Calculated properties

Compound, Symmetry, System, Theory, Remark, Result, experimental value
Ti5VRh6, Immm, -, r2SCAN meta-GGA, -, net magnetic moment 0.00 μB/atom, -
Mg4Zr, I4/mmm, -, r2SCAN meta-GGA, -, formation energy 0.01 eV/atom, -
Tl2HgSnSe4, I-42m, -, HSE06 hybrid DFT, -, calculated band gap 1.13 eV, band gap 1.26 eV
Sr2Sc2O5, Pbam, -, r2SCAN meta-GGA, -, calculated band gap 3.30 eV, -
zirconium silicate, I41/amd, Zn_i center, "the study of a defect (r2SCAN, against HSE06's band edges)", -, "defect's formation energy in mid-gap, under the growth that favours it 2.40 eV; interstitial's formation energy in mid-gap, from its element 2.40 eV", -
RbLaSe4, P4/nbm, -, r2SCAN+rVV10, -, binding energy of a hydrogen-like donor 134.4 meV; orbital radius of a hydrogen-like donor 5.9 Å; static permittivity that screens a point charge 9.2, -
FeNi8, I4/mmm, -, r2SCAN meta-GGA, -, largest atomic moment 3.11 μB; magnetisation 1.05 T; size of the spin polarisation at Fermi level 58 %; lead of parallel spins over the best other order 58 meV per magnetic atom, -
Na4Sc3InSi8O24, P2, -, r2SCAN meta-GGA, -, bulk modulus 111 GPa, -
CuPt-ordered Ga0.5Al0.5As, R3m, -, "the study of doping limits (r2SCAN+rVV10, against HSE06's band edges)", -, n-type doping limit below the conduction-band bottom -0.26 eV; p-type doping limit above the valence-band top -0.53 eV, -
ZnAl2, P-3m1, -, r2SCAN+D4, -, net magnetic moment 0.00 μB/atom, -
Zr3SnMo8O32, C2, (1 1 1)-oriented surface, r2SCAN meta-GGA, -, surface energy 0.62 J/m2, -
A15 niobium-germanium, -, (2 1 1)-oriented surface, r2SCAN meta-GGA, -, surface energy 1.99 J/m2, -
Sc2InSe, P4/nmm, -, r2SCAN+rVV10, -, formation energy -1.03 eV/atom, -
Mn3N4, Pnma, -, r2SCAN meta-GGA, -, largest atomic moment 2.59 μB; magnetisation 0.00 T; size of the spin polarisation at Fermi level 0.00 %; lead of parallel spins over the best other order -94 meV per magnetic atom, -
MnFeCo6, Amm2, (0 1 1)-oriented surface, r2SCAN meta-GGA, -, surface energy 2.63 J/m2, -
Sc8As4S3, C2/m, -, r2SCAN meta-GGA, -, volume 20.1 Å³/atom, -
Na5AgO4, C2/m, -, HSE06 hybrid DFT, -, calculated band gap 2.78 eV, -
Ca4Fe9O17, P1, (10-1) surface, r2SCAN+U+rVV10, -, surface energy 1.22 J/m2, -
KNdO2, R-3m, Cu_i center, r2SCAN meta-GGA, may include the filling of a band, binding energy of one added Cu atom -4.30 eV, -
Lu2Ni3Si, P63/mmc, "(10-10) surface, no spin", r2SCAN meta-GGA, -, work function 3.41 eV, -
AlI3Cl6, P-1, -, r2SCAN meta-GGA, -, density 2.51 g/cm³; energy above competing phases 14 meV/atom; cohesive energy 2.35 eV/atom, -
Zr5Al3N, P63/mcm, Be_i center, r2SCAN meta-GGA, -, change of the cell's net moment with one Be atom added 0.00 μB, -
tricopper silicide, P63/mmc, -, "r2SCAN, harmonic", -, "lowest optical phonon at Γ (negative if imaginary) by r2SCAN 87 cm⁻¹; highest phonon at Γ without the LO shift by r2SCAN 305 cm⁻¹; lowest phonon among the waves that double the cell (negative if imaginary) by r2SCAN 67 cm⁻¹; most imaginary phonon (negative, or 0 if there is none) by r2SCAN 0 cm⁻¹; top of the phonon spectrum by r2SCAN 310 cm⁻¹; mean phonon frequency by r2SCAN 183 cm⁻¹", -
Li3Zn3Ge6O16, P21, -, r2SCAN meta-GGA, -, bulk modulus 148 GPa, -